Q: What does Stillinger-Weber (force field) give for CdHgZnTe3 (Imm2) (-1.5% isotropic strain within the (001) plane)?
A: The mean atomic volume is 31.5 Å3/atom.

Experimentally, Bi2O3 (P-421c) has a volume of 16.88 Å³/atom (diffraction).
Task: estimate the DFT-r2SCAN result for Bi2O3 (Fdd2).
Answer: mean atomic volume 17.8 Å3/atom